Computed values

Calculations on hemusite (Cu$_6$MoS$_8$Sn) with PET-OMat-S+D3(BJ) (machine-learned potential) yield a volume per atom of 19.0 Å³/atom.
With DFT-PBEsol, we obtain for tetragonal AlFe$_3$Nb$_2$ (#123) a volume per atom of 13.1 Å³/atom.
Calculations on rhombohedral ordered Rb$_{0.8}$K$_{0.2}$H (#166) with SevenNet-0 (machine-learned potential) yield a volume per atom of 27.1 Å³/atom.
Calculations on rhombohedral Ag$_3$As$_2$CsRb$_2$ (#166) (-3% (0001) biaxial strain) with hybrid DFT (HSE06) yield a volume per atom of 30.7 Å³/atom.
Calculations on C15 NbCo2 (Fd-3m) (+3% uniaxial strain along [001]) with DFT (r2SCAN) yield a volume per atom of 12.5 Å³/atom. Experiment gives unstrained NbCo2 (Fd-3m) a volume of 12.95 Å³/atom (diffraction).
With PET-OMat-S (machine-learned potential), we obtain for monoclinic AgGaMg$_2$SeTe$_3$ (#8) (Cm ordered phase, 50% dissimilar pairs) a volume per atom of 31.4 Å³/atom.
With DFT-PBEsol, we obtain for hexagonal As$_2$CdFr$_2$Zn (#187) (+0.5% (0001) biaxial strain) a volume per atom of 33.3 Å³/atom.
Calculations on orthorhombic Cu$_2$In$_4$LuY (#38) with DFT-PBEsol yield a volume per atom of 20.5 Å³/atom.